Simulation summary

Formula; Space group; Theory; Result; experimental value
Zn3CdO4; Pm-3m; vdW-DF3-opt2; bulk modulus 164 GPa; -
AgCuS; Cmcm; r²SCAN; "lattice constant a 3.930 Å; lattice constant b 6.766 Å; lattice constant c 8.271 Å; density 6.145 g/cm³; mean distance to the nearest neighbour 2.319 Å"; a = 4.06, b = 6.66, c = 7.99 Å (diffraction, on the paper's own axes), density 6.194 g/cm³ (stromeyerite, X-ray density)
TiMoN; Imma; GGA-PBEsol; "longitudinal speed of sound in a polycrystal 7.182 km/s; transverse speed of sound in a polycrystal 3.896 km/s; elastic Debye temperature 568.8 K"; -
ZrS2; R-3m; HSE06+D3(BJ); theoretical smallest direct gap 2.240 eV; -